Computed values

With PBE, we obtain for hexagonal ReSTe [P-6m2, no. 187] a DOS at the Fermi level of 0.787 states/eV per atom, a spin polarization near the Fermi level of 13.42 % and a maximum local spin moment of 0.356 μB.
Calculations on Tl3AsSe2S [Cm] (-0.8% uniaxial strain along [001]) with LDA yield a computed minimum direct band gap of 0.195 eV.
With PBE+U, we obtain for tetragonal Ag2HgV2O7 [P-421m, no. 113] a maximum local spin moment of 0.000 μB.
Calculations on monoclinic Li2MnFeO4 [P2, no. 3] (under uniaxial strain of +1.5% in the [010] direction) with PET-OMat-S (machine-learned potential) yield a total energy per atom referenced to zero strain of 0.828 meV atom⁻¹ and a tension-positive uniaxial stress of 1.867 GPa.
With PW91, we obtain for zincblende zinc(II) sulfide [F-43m, no. 216] a mean atomic volume of 20.1 A^3/atom. In the lab, ZnS (F-43m) shows a volume of 19.09 Å³/atom (diffraction).
Calculations on trigonal ScInGaN3 [P3m1, no. 156] with PBEsol yield a static k value of 47.0.
Calculations on orthorhombic In4TeSe2S [Fmm2, no. 42] ((001) plane strained biaxially by -4.5%, remaining dimensions unchanged) with LDA yield an average distance from each atom to its closest neighbor of 2.709 Å, a min. Te–1NN distance of 2.769 Å and a longest Te–X distance (X = first-shell neighbor) of 2.769 Å.
With PET-OMat-S (machine-learned potential), we obtain for Mg3PAs [Pmm2] (+3% biaxial strain in the (001) plane) a mean atomic volume of 24.3 A^3/atom.
With PW91, we obtain for cubic Ru3Ge [Pm-3m, no. 221] an electronic DOS in a window of about ±0.2 eV centered on the Fermi energy of 1.685 states/eV per atom, a mean carrier speed at the Fermi energy of 2.535 10⁵ m/s and a spin polarization near the Fermi level of -6.41 %.
Calculations on trigonal Ti2Si3C5 [P3m1, no. 156] (under uniaxial strain of +2.4% in the [1-100] direction) with LDA yield an effective mass of electrons of 0.85 m_0.
Calculations on hexagonal ReSeTe [P-6m2, no. 187] with LDA yield a net spin moment of 0.00 μ_B/atom.
Calculations on VMoSe3S [P3m1] with PBE+D3(BJ) yield a ΔE_f of -0.76 eV/atom.